Q: What does LAK give for MnZnS2 [#8]?
A: The maximum site-projected spin moment is 4.269 Bohr magnetons.

Task: estimate the PBE+U result for Tl2MnVF7 [Imma].
Answer: maximum site-projected spin moment 4.690 Bohr magnetons

Q: What does PBEsol give for Heusler FeCo2Si?
A: The maximum site-projected spin moment is 2.667 Bohr magnetons, the νH is 0.338, the longitudinal sound velocity vl (polycrystalline) is 6.620 km s⁻¹, the vt (polycrystal) is 3.276 km s⁻¹ and the Debye temperature ΘD from the average sound velocity is 497.4 K.
In the lab, it shows an ordered moment of 2.6 μB (L2_1 full Heusler, for Fe, 300 K, XMCD at L2).

Task: estimate the r2SCAN result for CuCoFeF6 [#150].
Answer: maximum site-projected spin moment 3.840 Bohr magnetons

Task: estimate the r2SCAN result for Ba3Mn2O5 [#71].
Answer: maximum site-projected spin moment 3.800 Bohr magnetons

Task: estimate the PBEsol result for GdScO3 [#156] (at the lattice parameters of GdLuO3).
Answer: maximum site-projected spin moment 6.770 Bohr magnetons

Task: estimate the PBE+U result for LiCuMnO2 [#62].
Answer: maximum site-projected spin moment 4.220 Bohr magnetons

Q: What does HSE06 give for Ca2TiRuO6 [#87] (at the lattice parameters of Sr2TiRuO6)?
A: The maximum site-projected spin moment is 1.198 Bohr magnetons.